Calculated properties

Sc2PbSnO6 [R3, #146], +3% equibiaxial strain in (0001) / SG4 / mean atomic volume 13 Å3/atom
La6MnZnN2 [I4/mmm, #139] / DFT-PBEsol (remark: doubtful: the cell and its end members may not have kept one structure) / excess enthalpy over a mechanical mixture of P4/mmm La3ZnN and P4/mmm La3MnN 5.535 meV per atom
TaPtAl [F-43m, #216], uniaxial strain ∥ [110]: -2.4% / DFT (r2SCAN) / calculated VBM–CBM gap 0.5 eV
Ba3SiSe5 [I4/mcm, #140] / DFT (r2SCAN) / lowest optical-branch frequency at the BZ center (negative for an imaginary mode) 37.42 1/cm
Rb3NbSeTe3 [R3m], +1.2% biaxial strain in the (0001) plane / DFT-PBEsol / ΔE vs. the undeformed cell 0.674 meV per atom / average of the two in-plane principal stresses (tension taken as positive) 0.222 GPa
3R-NbS2, +1% equibiaxial strain in (0001) / GFN1-xTB (tight binding) (remark: doubtful: it relaxed to a cell whose proportions differ from the given one's by over 8%) / electronic DOS in a window of about ±0.2 eV centered on the Fermi energy 1.465 states/eV per atom / mean carrier speed at the Fermi energy 1.112 10⁵ m/s / ΔE vs. the undeformed cell 1.880 meV per atom / average of the two in-plane principal stresses (tension taken as positive) 1.355 GPa
LuInF4 [C2/c, #15] / DFT-PBEsol / speed of sound (shear waves, polycrystal) 1.678 km/s / elastic Debye temperature θD 209.5 K
InGaAl2N4 [R3m, #160], biaxially strained by -3.6% in the (0001) plane, cell otherwise fixed / DFT (r2SCAN) / calculated Eg (direct) 1.359 eV
BaSrS2O6 [R-3, #148] / DFT-PBEsol / mean atomic volume 17 Å3/atom
ScTiN [P-6m2], on the lattice of ScZrN / DFT (LDA) / electronic DOS in a window of about ±0.2 eV centered on the Fermi energy 0.651 states/eV per atom
SiP [R-3m, #166] / rev-vdW-DF2 (remark: without LO-TO splitting) / highest optical phonon frequency at Γ 543 1/cm [expt.: SiP (Cmc21): highest zone-centre phonon = 554 cm⁻¹ (polarised Raman)]
NbCo4Al [F-43m], -0.75% uniaxial strain along [001] / hybrid DFT (HSE06) / calculated VBM–CBM gap 0.0 eV
Ca2IrGaN [P4/mmm, #123] / DFT-PBEsol / electronic DOS in a window of about ±0.4 eV centered on the Fermi energy 0.448 states/eV per atom / ω_max(Γ) of the simulation cell 904.4 1/cm
Ba2Hg [I4/mmm, #139] / MACE-MPA-0 (machine-learned potential) / ΔHf -0.4 eV/atom
BeLi2Br4 [I-42m, #121] / HSEsol / calculated VBM–CBM gap 6.3 eV
Al5P4Sb [I-4, #82] / DFT (LDA) / calculated Eg (direct) 1.593 eV